Calculated properties

According to r2SCAN, Cu2NaO2 (space group Pnma) has a share of O p in the valence edge of 41 % and a share of Cu d in the valence edge of 52 %.
At the r2SCAN level, Cu6NaRbS4 (space group P-1) shows a formation energy of -0.5 eV per atom.
At the r²SCAN+rVV10 level, Bi2Ag3Cs3 (space group R-3m) shows a density of 6.34 g/cm³, an energy above competing phases of 15 meV/atom and a cohesive energy of 2.45 eV/atom.
According to r²SCAN+rVV10, sodium hydroxide (space group Pbcm) has a density of 2.38 g/cm³, an energy above competing phases of -145 meV/atom and a cohesive energy of 3.58 eV/atom. In the lab, NaOH (Cmcm) shows a density of 2.03 g/cm³ and a cohesive energy of 999.75 kJ/mol, or 3.4539 eV per atom (enthalpy of atomisation at 298.15 K).
At the r²SCAN+rVV10 level, BeSbF5 (space group P1) shows a density of 3.87 g/cm³, an energy above competing phases of 24 meV/atom and a cohesive energy of 4.51 eV/atom.
At the r2SCAN level, FeMnCuTe3 (space group Imm2) shows a volume of 28 Å³ per atom.
According to PBE, gallium phosphate (space group P-1) has a magnetic moment of 0.0 μB per atom.
According to r2SCAN, potassium tetrafluorogallate (space group P-6) has a shear modulus of 18 GPa and a Young's modulus of 43 GPa.
At the r2SCAN level, AlTi3B2 (space group Pmmm) shows a magnetic moment of 0.0 μB per atom.
At the PBE level, calcite-type indium borate (space group R-3c) shows a magnetic moment of 0.0 μB per atom.
According to PBEsol+DMFT at 600 K, MnNi2O3 (space group P-3m1) (double counting: following, kelvin: 600) has a magnetic ions' share of the states at the poorer edge of the gap by DMFT, taken as 0 if there is no gap or a wide band sets it of 0.0 %.
At the r²SCAN+U level, Cr2EuO4 (space group P21/m) shows a density of 6.12 g/cm³ and an energy above competing phases of 7 meV/atom.
At the PBE level, Mn3B2 (space group P4/mbm) shows a magnetic moment of 0.8 μB per atom.
At the r2SCAN level, In7Ir2Y (space group I4/mmm) shows a magnetic moment of 0.0 μB per atom.
At the r²SCAN+rVV10 level, Ba3LiN (space group P63/mmc) shows a volume of 40 Å³ per atom.
According to PBE, Rh2Si (space group Fm-3m) has a formation energy of -0.7 eV per atom.
At the r²SCAN+rVV10 level, lithium hydroxide (space group P4mm) shows a volume of 8 Å³ per atom. In experiments on LiOH (P4/nmm), the volume is 9.08 Å³/atom (diffraction).
At the r²SCAN+U level, OsCrO4 (space group P2/c) shows a largest atomic moment of 2.30 μB and a magnetisation of 0.00 T.
According to r²SCAN+rVV10, V2Be2CN2 (space group P-3m1) has a density of 4.89 g/cm³, an energy above competing phases of 158 meV/atom, a cohesive energy of 5.93 eV/atom and a states at Fermi level of 0.21 per eV per atom.
According to HSE06, LaTeBr (space group P4/nmm) has a calculated band gap of 1.2 eV.
According to r²SCAN+U, HfFe2LuO6 (space group P1) has a volume of 12 Å³ per atom.
According to r²SCAN, on the structure from HSEsol, defect chalcopyrite CdGa2Se4 (space group I-4) has an electronic permittivity in r2SCAN of 6.60. In the lab, it shows an electronic permittivity of 6.7 (in the basal plane).
At the r2SCAN level, MgMn2MoO6 (space group R3) shows a density of 5.00 g/cm³ and a cohesive energy of 5.34 eV/atom.
At the r2SCAN level, NaScIn2F6 (space group Fm-3m) shows a formation energy of -3.0 eV per atom.
According to r²SCAN+rVV10, BiY4O4Cl (space group Cmmm) has a magnetic moment of 0.0 μB per atom.
According to HSEsol, GaAgCs2Br6 (space group P4/mmm) has a formation energy of -1.2 eV per atom.
At the r2SCAN level, antiperovskite IrMn3N shows a density of 10.15 g/cm³, a cohesive energy of 4.83 eV/atom and a states at Fermi level of 0.314 per eV per atom.
At the AFQMC on cohesion (against r²SCAN) level, KH3F4 (space group R-3c) shows a correction by AFQMC to the cohesive energy of 0.01 eV per atom.
According to r2SCAN, KMoReO6 (space group P4/nmm) (no spin) has a formation energy of -2.0 eV per atom.
According to r2SCAN, LiCs2P (space group Cmcm) has a magnetic moment of 0.0 μB per atom.
At the HSE06 level, BaMgTe2 (space group Pnma) shows a calculated least direct gap of 2.34 eV.
According to HSE06, AlGeTe (space group P-3m1) has a calculated least direct gap of 1.25 eV.